Formula	Symmetry	Case	Theory	Remark	Calculated band-gap energy [eV]	observed
TiP2S6	#43	-	r2SCANh	-	2.31	-
cubic SrTiO3	-	under biaxial strain of +0.75% in the (111) plane	DFT-PBE	-	1.86	unstrained SrTiO3 (Pm-3m): band gap 3.2 eV (powder, photoelectrochemical photocurrent spectrum)
InGa2N3	#8	-3% [010] uniaxial strain	PBE+D3	-	0.62	-
ScGeBi3S7	#156	-	GLLB-SC	-	1.71	-
Zn6Sb3BrCl2	#157	-	r2SCAN+D3(BJ)	-	0.00	-
BaSrTi2O6	#107	+3.6% [100]/[001] shear strain	DFT-PBEsol	doubtful: the cells may differ in a second way, such as a distortion that only some of them made, so their differences needn't come from the stated change	1.94	Ba0.5Sr0.5TiO3 (alloy, Pm-3m): optical gap 3.96 eV (film)
wurtzite GaN	P63mc	-	DFT (r2SCAN)	-	2.35	band gap 3.4 eV (bulk)
AgAuBr2	#156	-	DFT (LDA)	-	0.20	-